Simulation summary

formula; space group; case; method; remark; result; observed
Ge5Te6; C2/m; -; rVV10; -; "lattice parameter a 7.417 Å; length of lattice vector b 4.217 Å; lattice parameter c 20.75 Å"; -
BaAlBO₃F₂; P6₃/m, #176; V_B (q = 0) defect, 48-atom supercell, referenced to the pure elements; r2SCAN+rVV10; -; E_form 12.04 eV; -
cubic barium stannate; Pm3̄m, #221; Nb_Ba defect, site fraction 1/8; r2SCAN; doubtful; "total spin magnetic moment of the cell 1.754 μ_B; maximum atom-resolved spin moment 0.953 μ_B"; -
anti-ThCr2Si2-type La₂BiO₂; -; Sc_La defect, site fraction 1/10; HSE06; -; substitution energy 0.54 eV; -
Ca₄IrO₆; R3̄c, #167; P_O defect, dopant: P, 8.33%; r2SCAN; -; "total spin magnetic moment of the cell 1 μ_B; maximum atom-resolved spin moment 0.241 μ_B"; -
VHf2S6; P-31m; -; r2SCAN; -; "density of states within about 0.4 eV of the Fermi energy 0.343 states/eV per atom; degree of spin polarisation around EF 82.43 %; maximum atom-resolved spin moment 1.199 μ_B"; -
ZrTa₂SiC₄; P3m1, #156; -; PBEsol; -; "density of states within about 0.2 eV of the Fermi energy 0.597 states/eV per atom; shear modulus (VRH average) 57.14 GPa; VRH Young's modulus 155.8 GPa; c11 292.9 GPa; c12 126.3 GPa; c13 154.6 GPa"; -
MgTe (magnesium telluride); P4₂/mnm, #136; -; revTPSS; -; E_form -0.88 eV per atom; MgTe (wurtzite (B4), P63mc): formation enthalpy = -208 kJ/mol (298 K)
Mg₁₅Si; P6̄m2, #187; V_Mg (q = 0) defect (site 3 of 5), silicon-rich, 48 atoms/cell; PET-OMAD-S (machine-learned potential); -; E_form 0.80 eV; -
Pd₂PtGe₂; Cmc2₁, #36; -; PBEsol; -; incompressibility 163 GPa; -
Ta₂NiS₄; P3̄m1, #164; 2D sheet, 1 layer thick; LDA; -; total magnetic moment per atom 0.00 μB per atom; -
MnAlGe (manganese aluminum germanide); Pnma, #62; Mn_Ge (q = 0) defect, 24 atoms/cell; MS1; doubtful: the moment doesn't fit the electron count, so bands are partly filled on this k-mesh; "total spin magnetic moment of the cell 11.4 μ_B; maximum atom-resolved spin moment 3.474 μ_B"; -
Ta₂Nb₂C₃(101̄1) surface; R3̄m, #166; t_film = 10.7 Å; r2SCAN+SOC; doubtful: it includes the strain energy of another functional's geometry; specific surface energy 3.03 J/m²; -
Ti₇Cu₃Al₄; P4mm, #99; -; r2SCAN; -; "lattice parameter a 2.801 Å; lattice parameter c 27.06 Å"; -
NiHfAs₂(100) surface; P4/nmm, #129; t_film = 9.5 Å; r2SCAN+rVV10; -; WF 4.55 eV; -
Sc₂InN₃; Pmmm, #47; V_In (q = 0) defect, 24 atoms/cell; PBEsol+SOC; doubtful: the moment doesn't fit the electron count, so bands are partly filled on this k-mesh; "total spin magnetic moment of the cell 2.421 μ_B; maximum atom-resolved spin moment 0.329 μ_B; maximum absolute m_orb over all atomic sites 0.001 μ_B"; -
Sr₃Al₂SnO₉; P3̄m1, #164; -; LAK; doubtful: it includes the strain energy of another functional's geometry; E_form -2.76 eV per atom; -
Ta₂NbCo₉(0001) surface; R3̄m, #166; t_film = 12.3 Å; PBEsol; -; computed band gap 0.00 eV; -
SrAu₆Ga₄; P6̄m2, #187; Sn_Ga defect (9-fold site), site fraction 1/12; TM; doubtful: it includes the strain energy of another functional's geometry; substitution energy 0.25 eV; -
Sc₈Te(101̄0) surface; P6̄2m, #189; t_film = 14.5 Å; LDA; doubtful: it includes the strain energy of another functional's geometry; specific surface energy 1.57 J/m²; -
IrB (iridium monoboride); P6₃/mmc, #194; V_B (q = 0) defect, 32 atoms/cell; r2SCAN; -; density of states within about 0.4 eV of the Fermi energy 0.282 states/eV per atom; -
wurtzite-stannite Cu₂MnGeS₄; -; Hᵢ (q = 0) defect, 32 atoms/cell; r2SCAN0; -; "computed largest energy gap near the Fermi level 2.434 eV; computed energy gap between occupied and unoccupied states 2.434 eV; total spin magnetic moment of the cell 19 μ_B; maximum atom-resolved spin moment 4.502 μ_B"; undoped Cu2MnGeS4 (orthorhombic wurtz-stannite, Pmn21): band gap = 2.21 eV (powder, diffuse reflectance UV-vis-NIR)
Ti₄AgIn₃; Fmmm, #69; Al_In defect (next to 4 Ag and 8 Ti), site fraction 1/12; r2SCAN+SOC; doubtful: it includes the strain energy of another functional's geometry; substitution energy -0.15 eV; -
PbCd₅S₂Se₄; Cm, #8; V_S (q = 0) defect (3-fold site), 36 atoms/cell; HSE06; -; "average nearest-neighbor outward relaxation at the defect site -0.443 Å; maximum change in position of a host atom 0.866 Å"; -
Zr₅AlSn₃; P6₃/mcm, #193; V_Sn (q = 0) defect, 36 atoms/cell; HISS; -; density of states within about 0.4 eV of the Fermi energy 0.559 states/eV per atom; -
Cu₂FeSiSe₄; Fmm2, #42; -; r2SCAN; not the ground state; "lattice parameter a 7.864 Å; length of lattice vector b 7.868 Å; lattice parameter c 10.89 Å; calculated density 5.194 g/cm^3; mean nearest-neighbour distance 2.352 Å; mean nearest-neighbour (NN) distance of iron for a coordination number of 4 2.462 Å"; -
Ta3W13; Amm2; Hf substituting for Ta (next to 2 Ta and 6 W), 1 in 6; r2SCAN+SOC; doubtful: it includes the strain energy of another functional's geometry; substitution energy 0.59 eV; -
Na₂CdSnO₄; P2/m, #10; -; r2SCAN; -; "lattice parameter a 5.731 Å; length of lattice vector b 3.220 Å; lattice parameter c 5.751 Å"; -
BiMnSe3; P21/m; (010) surface, 5.5 Å film; r2SCAN; -; WF 5.23 eV; -
Cd₂ZnSe₃(101̄0) surface; P31m, #157; t_film = 6.3 Å; HSE06; -; electron affinity 3.64 eV; -
Mn2IrRhCo2Al2; P-4m2; neutral Mn-on-Rh antisite, 32-atom cell; PBEsol; doubtful; "average nearest-neighbor outward relaxation at the defect site -0.033 Å; maximum change in position of a host atom 0.098 Å"; -
Ti₂WCo₃Al₃; Amm2, #38; -; PET-OMat-S (machine-learned potential); -; E_form -0.23 eV per atom; -